Calculated properties

trigonal NaCrSe2 (P-3m1) by DFT (r2SCAN) → V/N 20.8 Å^3/atom; vs experiment: NaCrSe2 (R-3m): volume 20.34 Å³/atom (4 K, diffraction)